Computed values

With MS-PBEl, we obtain for K3BrI2 in Imm2, no. 44 a mean atomic volume of 62.4 Å^3/atom.

With r2SCAN, we obtain for Ru4NiAl5 in C2/m, no. 12 a distance from aluminum to the closest atom in its first coordination shell of 2.518 Å and a longest Al–X distance (X = first-shell neighbor) of 3.037 Å.

Calculations on Mo2AuSe4 in Fd-3m with N12 (remark: not the ground state) yield a DOS near EF (about ±0.4 eV) of 1.007 states/eV per atom, an electron spin polarization in an energy window around EF of 24.38 % and a largest atomic spin magnetic moment of 0.839 μB.

With r2SCAN, we obtain for Co2Cu3 in R-3m, no. 166 a volumetric mass density of 9.186 g cm⁻³, a mean distance to the closest neighbouring atom of 2.465 Å, an a-axis lattice constant of 2.498 Å, a cell parameter along the c axis of 30.96 Å and an average distance from the Co site to its 12 nearest neighbors of 2.490 Å.

Calculations on anti-ReO3 tricopper nitride ((110) biaxial strain, ε = +0.8%) with PBEsol yield a mean atomic volume of 13.4 Å^3/atom. In the lab, unstrained Cu3N (Pm-3m) shows a volume of 13.87 Å³/atom (diffraction).

With HSE06, we obtain for HgMg2S2Te in P3m1 (+1% uniaxial strain along [0001], other dimensions held) a calculated smallest direct gap of 0.360 eV, a ΔE vs. the undeformed cell of 0.658 meV/atom and a σ_uniaxial (tensile > 0) of 0.836 GPa.

With r2SCAN, we obtain for Cs2CdSbH in P21/m, no. 11 a calculated smallest direct gap of 1.777 eV.

With r2SCAN, we obtain for ordered Hf0.25Zr0.75TiGe in Amm2, no. 38 ((010) biaxial strain, ε = -2.4%) a mean atomic volume of 17.4 Å^3/atom.

Calculations on TeSe in P63mc, no. 186 with RPA@r2SCAN (remark: doubtful: it includes the strain energy of another functional's geometry) yield an E_f of 0.48 eV atom⁻¹.

Calculations on CuGa2AsS2 in I-4m2 with PET-MAD-S 1.6 (machine-learned potential) yield a B0 of 71 GPa.

Calculations on RhPd4Zn5 in P4/mmm, no. 123 (under uniaxial strain of +1% in the [001] direction) with r2SCAN yield a DOS near EF (about ±0.2 eV) of 0.270 states/eV per atom, a ΔE vs. the undeformed cell of 0.598 meV/atom and a σ_uniaxial (tensile > 0) of 1.353 GPa.

Calculations on Al3BAs4 in Cm, no. 8 (at the lattice parameters of Ga3BAs4) with GFN1-xTB (tight binding) yield a GH of 31.30 GPa, a VRH-averaged elastic modulus E of 77.90 GPa, a Poisson's ratio (Hill) of 0.244, a polycrystalline P-wave velocity of 4.891 km s⁻¹, a polycrystalline shear wave velocity of 2.845 km s⁻¹ and a Debye temperature from elastic constants of 340.6 K.

Calculations on RbAlSe2O8 in P-3m1 (at 4 GPa) with PBEsol+D3 yield a calculated smallest direct gap of 2.914 eV.

With HSE06, we obtain for MnCo2Al3 in P4/mmm, no. 123 a calculated energy band gap of 0.00 eV.

With PBEsol, we obtain for ordered BaSi0.5Ge0.5Te3 in P-1, no. 2 (P-1 ordering, 100% unlike pairs) a mean atomic volume of 35.6 Å^3/atom.

Calculations on Mn2FeCoC4 in I-4, no. 82 with HSE06 yield a DOS near EF (about ±0.2 eV) of 0.263 states/eV per atom, an electron spin polarization in an energy window around EF of 5.68 % and a largest atomic spin magnetic moment of 2.200 μB.

Calculations on Ag2CdSiSTe3 in Cm, no. 8 with PET-MAD-S 1.6 (machine-learned potential) yield a GH of 14.13 GPa, a VRH-averaged elastic modulus E of 38.38 GPa, a Poisson's ratio (Hill) of 0.358, a polycrystalline P-wave velocity of 3.398 km s⁻¹, a polycrystalline shear wave velocity of 1.599 km s⁻¹ and a Debye temperature from elastic constants of 174.5 K.

Calculations on ScTi2BiO6 in I4mm, no. 107 with r2SCAN yield a magnetization M of 0.17 μB/atom.

Calculations on trigonal elemental selenium in P3121, no. 152 (+4.5% shear, axes [11-20] and [0001]) with mBJ yield a hole conductivity effective mass (directional harmonic mean) of 0.542 m₀ and a median energy of optical transitions of 4.308 eV. Experimentally, unstrained Se (trigonal, P3121) has a hole mass of 1.4 m_e (density-of-states).

Calculations on CaPbTeO6 in P312, no. 149 with LDA yield an effective mass of electrons of 0.38 m₀.

Calculations on MnAl2TiO6 in R3, no. 146 ((0001) biaxial strain, ε = -1%) with HSE06 (remark: not the ground state) yield a largest atomic spin magnetic moment of 4.292 μB, a ΔE vs. the undeformed cell of 3.064 meV/atom and a ⟨σ∥⟩ (tension positive) of -5.242 GPa.

With HSE06, we obtain for Ga3NAs2 in P3m1, no. 156 (remark: doubtful: it includes the strain energy of another functional's geometry) an E_f of -0.18 eV atom⁻¹.

With BEEF-vdW, we obtain for Ti2AlN in P63/mmc (-0.8% uniaxial strain along [0001]) a DOS near EF (about ±0.2 eV) of 0.477 states/eV per atom.

Calculations on K3InH2F4 in C2/m, no. 12 with r2SCAN (remark: doubtful) yield an effective mass of electrons of 1.51 m₀.

With EV93, we obtain for ordered Ga0.5Al0.5P0.5As0.5 in Pmm2, no. 25 (at p = 1.5 GPa) a mean clamped-ion dielectric constant of 8.961 and a static refractive index n(0) averaged over directions of 2.994.

With WC, we obtain for ordered MgGeP1.5As0.5 in Pm, no. 6 (under uniaxial strain of -3% in the [001] direction) a calculated energy band gap of 0.00 eV.

With TPSS, we obtain for C10H24Cu2N4O8 in P-1, no. 2 (remark: not the ground state; doubtful) a hole conductivity effective mass (directional harmonic mean) of 4.423 m₀.

Calculations on ZrMnGe in I4/mmm, no. 139 (under uniaxial strain of +0.75% in the [001] direction) with LDA yield a DOS near EF (about ±0.2 eV) of 0.831 states/eV per atom, an electron spin polarization in an energy window around EF of 37.65 % and a largest atomic spin magnetic moment of 1.282 μB.

With PBEsol, we obtain for Ta8Nb2Ni in C2/m a mean atomic volume of 17.0 Å^3/atom.

With SG4, we obtain for ReMoS2Se2 in R3m, no. 160 a DOS near EF (about ±0.2 eV) of 0.658 states/eV per atom.

Calculations on ScIrCoGe in F-43m, no. 216 (at p = 10 GPa) with r2SCAN yield a DOS near EF (about ±0.2 eV) of 0.276 states/eV per atom, a mean Fermi speed of 5.319 10⁵ m/s, an electron spin polarization in an energy window around EF of 86.28 % and a largest atomic spin magnetic moment of 1.233 μB.

With MGGAC, we obtain for GaAl2As3 in P3m1, no. 156 (+3.6% (0001) biaxial strain, out-of-plane dimension fixed) a hole conductivity effective mass (directional harmonic mean) of 0.295 m₀.